DFT results

Within rVV10, Fe2Ga2S5 in P-3m1 (remark: not the ground state) is found to have a volume of 19.3 Å³ per atom. Sc2InN3 in No. 139 (at 20 GPa) was studied in DFT (r2SCAN), where its change in volume equals -7.966 %. Within DFT (LDA), CdSnAsSb in No. 24 is found to have a formation energy of -0.02 eV per atom. SrAu2As2 in No. 139 was studied in DFT-PBEsol, where its bulk modulus equals 81 GPa. TiAu4Al3 in P4/mmm was studied in hybrid DFT (HSE06), where its density of states within about 0.2 eV of the Fermi level equals 0.238 states/eV per atom, its shear modulus (Hill average) equals 33.30 GPa, its Young's modulus (Hill average) equals 92.73 GPa, its elastic constant C11 equals 220.8 GPa, its elastic constant C12 equals 92.06 GPa and its elastic constant C13 equals 118.6 GPa. Within PBEsol+D3(BJ)+U, Mg2CdZnSe4 in I-42m is found to have an electron effective mass of 0.14 electron masses. LaZnSi in I-4m2 (on the lattice of LaAuSi) was studied in DFT (r2SCAN) (remark: doubtful), where its resistivity times mean free path, ρλ (along c) equals 18.04 10⁻¹⁶ Ω m². LiTiRhPb in No. 216 was studied in TASK (remark: doubtful), where its electron effective mass equals 4.04 electron masses. MgZn3S3Se in R3m was studied in DFT (r2SCAN), where its volume equals 21.1 Å³ per atom. TaMoRu2Au2 in No. 38 was studied in MACE-MPA-0 (machine-learned potential) (remark: doubtful: the cell and its end members may not have kept one structure), where its energy of mixing from TaRuAu and MoRuAu in the I4mm structure equals 16.57 meV/atom. InGa6As7 in No. 160 was studied in DFT-PBEsol, where its shear modulus (Hill average) equals 39.20 GPa, its Young's modulus (Hill average) equals 98.17 GPa, its elastic constant C11 equals 124.1 GPa, its elastic constant C12 equals 39.81 GPa, its elastic constant C13 equals 32.67 GPa and its elastic constant C33 equals 136.0 GPa. Sr2Ag2PAs in No. 187 (at 2 GPa) was studied in r2SCAN+D4, where its volume equals 23.1 Å³ per atom. Within optB88-vdW, Ca4TaNbN6 in No. 5 is found to have a formation energy of -1.52 eV per atom. TiTaW2 in No. 216 was studied in DFT-PBEsol, where its volume equals 16.1 Å³ per atom. LaPtGe2As in No. 107 was studied in AM05, where its formation energy equals -0.77 eV per atom. NbRuIrCo in Pmmm (at 6 GPa) was studied in DFT (r2SCAN), where its density of states within about 0.2 eV of the Fermi level equals 0.756 states/eV per atom and its mean Fermi velocity equals 4.376 10⁵ m/s. Within r2SCAN+D3(BJ)-ATM, chalcopyrite CuGaSe2 in I-42d is found to have a volume of 21.6 Å³ per atom. As measured, it has a volume of 21.76 Å³/atom (293 K, diffraction). Within r2SCAN+D3(BJ), Cl3F in Cmc21 (at 6 GPa) is found to have a lowest optical phonon at the zone centre (negative if imaginary) of -33.66 cm⁻¹. FeAs2 in Pnnm was studied in DFT (r2SCAN), where its bulk modulus equals 152 GPa. Within DFT-PBEsol, FeAgNi in I4mm is found to have a density of 9.577 g/cm³, a mean distance to the nearest neighbour of 2.497 Å, a lattice constant a of 2.654 Å, a lattice constant c of 10.95 Å and a mean distance from the Ag site to its 12 nearest neighbours of 2.701 Å. Zn2MnI6 in No. 162 was studied in r2SCAN+rVV10, where its largest spin moment on one atom equals 4.607 μB. VNbMoP3 in No. 146 was studied in DFT-PBEsol, where its lowest optical phonon at the zone centre (negative if imaginary) equals 203.8 cm⁻¹. Within DFT (r2SCAN), K5BrI4 in No. 139 is found to have a density of 3.022 g/cm³, a mean distance to the nearest neighbour of 3.445 Å, a lattice constant a of 4.960 Å, a lattice constant c of 34.97 Å and a mean distance from the K site to its 6 nearest neighbours of 3.505 Å. Within DFT (LDA), Mg3HfTi2N6 in No. 12 (remark: doubtful) is found to have a mean electronic relative permittivity of 10.75 and a long-wavelength refractive index (mean over directions) of 3.279.